DFT results

GGA-PBEsol predicts that InAlN₂ [#166] (+2% biaxial strain in the (0001) plane) has a GH of 117.9 GPa, an E_Hill of 292.0 GPa, an elastic stiffness coefficient c11 of 350.9 GPa, an elastic stiffness coefficient c12 of 114.7 GPa and an elastic stiffness coefficient c13 of 80.75 GPa.

PET-OMAD-S (machine-learned potential) gives AlB2-type LuB₂ [#191] a GH of 135.2 GPa, an E_Hill of 323.6 GPa, an elastic stiffness coefficient c11 of 406.8 GPa, an elastic stiffness coefficient c12 of 51.58 GPa, an elastic stiffness coefficient c13 of 122.9 GPa and an elastic stiffness coefficient c33 of 224.4 GPa.

In the lab, CaF2 (Fm-3m) shows a shear modulus of 42.7 GPa (polycrystal, 298 K, Hill average computed from single-crystal elastic constants), a Young's modulus of 99 GPa (polycrystal), a C11 of 164 GPa, a C12 of 44.62 GPa (single crystal, 295.5 K) and a C44 of 33.7 GPa (cubic, single crystal). GGA-PBEsol gives CaF₂ [#225] a GH of 42.22 GPa, an E_Hill of 109.0 GPa, an elastic stiffness coefficient c11 of 166.8 GPa, an elastic stiffness coefficient c12 of 47.02 GPa and an elastic stiffness coefficient c44 of 33.32 GPa.

GFN1-xTB (tight binding) gives chalcopyrite GaAlAs₂ [#122] a GH of 29.06 GPa, an E_Hill of 75.31 GPa, an elastic stiffness coefficient c11 of 86.93 GPa, an elastic stiffness coefficient c12 of 48.44 GPa, an elastic stiffness coefficient c13 of 48.59 GPa and an elastic stiffness coefficient c33 of 88.05 GPa.

PET-OMAD-S (machine-learned potential) predicts that Hf₃TiN₄ [#123] has a GH of 155.8 GPa, an E_Hill of 386.5 GPa, an elastic stiffness coefficient c11 of 457.1 GPa, an elastic stiffness coefficient c12 of 211.5 GPa, an elastic stiffness coefficient c13 of 88.20 GPa and an elastic stiffness coefficient c33 of 542.6 GPa.

MACE-MPA-0 (machine-learned potential) predicts that Ti2InGe [P63/mmc] has a GH of 28.34 GPa, an E_Hill of 77.45 GPa, an elastic stiffness coefficient c11 of 105.1 GPa, an elastic stiffness coefficient c12 of 81.70 GPa, an elastic stiffness coefficient c13 of 93.94 GPa and an elastic stiffness coefficient c33 of 148.4 GPa.

PET-OMAD-S (machine-learned potential) predicts that VRuN [#129] has a GH of 152.5 GPa, an E_Hill of 390.5 GPa, an elastic stiffness coefficient c11 of 492.5 GPa, an elastic stiffness coefficient c12 of 248.7 GPa, an elastic stiffness coefficient c13 of 175.3 GPa and an elastic stiffness coefficient c33 of 490.9 GPa.

GGA-PBEsol predicts that zinc-blende BeS [F-43m] (-1.5% uniaxial strain along [111]) has a GH of 67.03 GPa, an E_Hill of 164.7 GPa, a strain-induced change in total energy of 2.112 meV/atom, a uniaxial stress σ (positive in tension) of -2.975 GPa and a ν_VRH of 0.229.

PET-OMAD-S (machine-learned potential) predicts that Cd2STe [P3m1] has a GH of 11.93 GPa, an E_Hill of 33.01 GPa, an elastic stiffness coefficient c11 of 65.27 GPa, an elastic stiffness coefficient c12 of 39.39 GPa, an elastic stiffness coefficient c13 of 34.66 GPa and an elastic stiffness coefficient c33 of 80.07 GPa.

PET-OMAD-S (machine-learned potential) gives CuAg₃Br₄ [#221] a GH of 10.13 GPa, an E_Hill of 28.67 GPa, a Γ-point frequency of the computational cell's topmost phonon branch of 151.2 1/cm, a ν_VRH of 0.415, a longitudinal sound speed in the polycrystalline material of 3.219 km s⁻¹ and a vt (polycrystal) of 1.229 km s⁻¹.

In the lab, AlCu3 (bcc, Im-3m) shows a Young's modulus of 81.4 GPa (polycrystal, 873 K). PET-OMAD-S (machine-learned potential) gives L12 AlCu₃ a GH of 51.25 GPa, an E_Hill of 136.7 GPa, a Γ-point frequency of the computational cell's topmost phonon branch of 288.7 1/cm, an enthalpy of mixing ΔH_mix with respect to pure Fm3̄m copper and Fm3̄m aluminum of -188.8 meV/atom and a ν_VRH of 0.333.

GGA-PBEsol predicts that geikielite (MgTiO₃) [#148] has a GH of 89.95 GPa, an E_Hill of 230.4 GPa, an elastic stiffness coefficient c11 of 331.4 GPa, an elastic stiffness coefficient c12 of 144.7 GPa and an elastic stiffness coefficient c13 of 93.49 GPa.

When MgF2 (P42/mnm) is measured, the shear modulus is 53.9 GPa, the Young's modulus is 137 GPa, the C11 is 138 GPa (single crystal), the C12 is 88 GPa (single crystal) and the C13 is 62.9 GPa (sellaite, single crystal). GGA-PBEsol predicts that sellaite (MgF₂) has a GH of 50.64 GPa, an E_Hill of 129.6 GPa, an elastic stiffness coefficient c11 of 132.9 GPa, an elastic stiffness coefficient c12 of 88.55 GPa and an elastic stiffness coefficient c13 of 62.06 GPa.

EAM (force field) predicts that AgAl₃ [#139] has a GH of 26.57 GPa, an E_Hill of 73.00 GPa, an elastic stiffness coefficient c11 of 123.0 GPa, an elastic stiffness coefficient c12 of 83.76 GPa, an elastic stiffness coefficient c13 of 82.74 GPa and an elastic stiffness coefficient c33 of 122.2 GPa.

PET-OMAD-S (machine-learned potential) gives LiCu₂Al [#225] a GH of 39.62 GPa, an E_Hill of 103.8 GPa, an elastic stiffness coefficient c11 of 107.0 GPa, an elastic stiffness coefficient c12 of 82.53 GPa, an elastic stiffness coefficient c44 of 82.24 GPa and a ν_VRH of 0.309.

PET-OMAD-S (machine-learned potential) gives CaPb₃ [#221] a GH of 15.19 GPa, an E_Hill of 40.52 GPa, an elastic stiffness coefficient c11 of 52.67 GPa, an elastic stiffness coefficient c12 of 34.61 GPa, an elastic stiffness coefficient c44 of 21.52 GPa and a ν_VRH of 0.334.

PET-OMAD-S (machine-learned potential) predicts that nickeline (NiAs) (at 8 GPa) has a GH of 49.19 GPa, an E_Hill of 135.2 GPa, an elastic stiffness coefficient c11 of 229.3 GPa, an elastic stiffness coefficient c12 of 165.1 GPa, an elastic stiffness coefficient c13 of 142.1 GPa and an elastic stiffness coefficient c33 of 261.6 GPa.

DFT-LDA predicts that delafossite CuInO2 [R-3m] has a GH of 38.80 GPa, an E_Hill of 107.1 GPa, an elastic stiffness coefficient c11 of 194.3 GPa, an elastic stiffness coefficient c12 of 87.02 GPa and an elastic stiffness coefficient c13 of 123.0 GPa.

PET-OMAD-S (machine-learned potential) predicts that In2PN [P-4m2] has a GH of 39.25 GPa, an E_Hill of 103.0 GPa, an elastic stiffness coefficient c11 of 170.2 GPa, an elastic stiffness coefficient c12 of 36.14 GPa, an elastic stiffness coefficient c13 of 70.47 GPa and an elastic stiffness coefficient c33 of 125.4 GPa.

PET-OMAD-S (machine-learned potential) gives PdAsSe [#198] a GH of 36.00 GPa, an E_Hill of 96.73 GPa, an elastic stiffness coefficient c11 of 161.2 GPa, an elastic stiffness coefficient c12 of 73.86 GPa, an elastic stiffness coefficient c44 of 31.63 GPa and a ν_VRH of 0.343.

PET-OMAD-S (machine-learned potential) gives NbVIr₆ [#225] a GH of 202.3 GPa, an E_Hill of 500.7 GPa, a Γ-point frequency of the computational cell's topmost phonon branch of 204.6 1/cm, a mixing energy relative to NbIr₃ and VIr₃ in the Pm3̄m structure of 17.04 meV/atom, a ν_VRH of 0.237 and a longitudinal sound speed in the polycrystalline material of 5.555 km s⁻¹.

Experimentally, unstrained BN (cubic, F-43m) has a shear modulus of 405 GPa (polycrystal, 298 K, binderless sintered, grain size 2-12 um). Experimentally, unstrained BN (α, P63/mmc) has a Young's modulus of 33.73 GPa (ceramic, 298 K, hot-pressed, perpendicular to pressing direction). rev-vdW-DF2 predicts that BN [P-6m2] (+1.5% biaxial strain in the (0001) plane) has a GH of 98.74 GPa, an E_Hill of 232.8 GPa, an elastic stiffness coefficient c11 of 799.6 GPa, an elastic stiffness coefficient c12 of 144.3 GPa and an elastic stiffness coefficient c13 of -7.66 GPa.

PET-OMAD-S (machine-learned potential) gives In2GaAlAs4 [P-42m] a GH of 28.77 GPa, an E_Hill of 74.24 GPa, an elastic stiffness coefficient c11 of 83.52 GPa, an elastic stiffness coefficient c12 of 47.27 GPa, an elastic stiffness coefficient c13 of 46.07 GPa and an elastic stiffness coefficient c33 of 85.04 GPa.

EAM (force field) gives PdAuCu₆ [#225] a GH of 27.17 GPa, an E_Hill of 75.43 GPa, a Γ-point frequency of the computational cell's topmost phonon branch of 242.9 1/cm, a ν_VRH of 0.388, a longitudinal sound speed in the polycrystalline material of 3.677 km s⁻¹ and a vt (polycrystal) of 1.571 km s⁻¹.

PET-OMAD-S (machine-learned potential) predicts that L12 Cu₃Pd [#221] has a GH of 55.69 GPa, an E_Hill of 150.2 GPa, a Γ-point frequency of the computational cell's topmost phonon branch of 244.3 1/cm, an enthalpy of mixing ΔH_mix with respect to pure Fm3̄m palladium and Fm3̄m copper of -96.28 meV/atom, a ν_VRH of 0.348 and a longitudinal sound speed in the polycrystalline material of 4.866 km s⁻¹.

PET-OMAD-S (machine-learned potential) gives Nb3W3Al2 [R32] a GH of 86.10 GPa, an E_Hill of 224.7 GPa, an elastic stiffness coefficient c11 of 301.6 GPa, an elastic stiffness coefficient c12 of 130.7 GPa, an elastic stiffness coefficient c13 of 143.7 GPa and an elastic stiffness coefficient c33 of 284.4 GPa.

In experiments on CaTiO3 (Pnma), the shear modulus is 106 GPa (ultrasonic interferometry). PET-OMAD-S (machine-learned potential) predicts that CaTiO₃ [#148] has a GH of 61.84 GPa, an E_Hill of 162.0 GPa, an elastic stiffness coefficient c11 of 264.9 GPa, an elastic stiffness coefficient c12 of 130.3 GPa, an elastic stiffness coefficient c13 of 80.31 GPa and an elastic stiffness coefficient c33 of 197.9 GPa.

PET-OMAD-S (machine-learned potential) predicts that Y3Ag2Ir [P-3m1] has a GH of 34.88 GPa, an E_Hill of 92.85 GPa, a Γ-point frequency of the computational cell's topmost phonon branch of 171.7 1/cm, a mixing energy relative to YIr and YAg in the Pm3̄m structure of -38.20 meV/atom, a ν_VRH of 0.331 and a longitudinal sound speed in the polycrystalline material of 3.980 km s⁻¹.

PET-OMat-S (machine-learned potential) predicts that hexagonal NiTe has a GH of 33.50 GPa, an E_Hill of 89.72 GPa, an elastic stiffness coefficient c11 of 144.8 GPa, an elastic stiffness coefficient c12 of 78.96 GPa, an elastic stiffness coefficient c13 of 64.70 GPa and an elastic stiffness coefficient c33 of 132.7 GPa.

As measured, NbB2 (P6/mmm) has a Young's modulus of 630 GPa. PET-OMAD-S (machine-learned potential) gives hexagonal NbB₂ a GH of 184.1 GPa, an E_Hill of 444.4 GPa, an elastic stiffness coefficient c11 of 523.2 GPa, an elastic stiffness coefficient c12 of 99.29 GPa, an elastic stiffness coefficient c13 of 175.4 GPa and an elastic stiffness coefficient c33 of 344.5 GPa.

GGA-PBEsol predicts that NbAsP [#8] has a GH of 104.2 GPa, an E_Hill of 254.4 GPa, a Γ-point frequency of the computational cell's topmost phonon branch of 375.1 1/cm, a mixing energy relative to NbAs₂ and NbP₂ in the C2/m structure of 16.64 meV/atom, a ν_VRH of 0.221 and a longitudinal sound speed in the polycrystalline material of 6.635 km s⁻¹.

PET-OMAD-S (machine-learned potential) gives matlockite-type SrFI a GH of 14.25 GPa, an E_Hill of 35.03 GPa, an elastic stiffness coefficient c11 of 64.37 GPa, an elastic stiffness coefficient c12 of 10.98 GPa, an elastic stiffness coefficient c13 of 12.66 GPa and an elastic stiffness coefficient c33 of 20.12 GPa.